Calculated properties

formula & symmetry & method & atomic volume [Å^3/atom] & expt. \\
\hline
KSmS₂ & No. 166 & r²SCAN+rVV10 & 26.6 & volume = 26.78 Å³/atom (293 K, diffraction) \\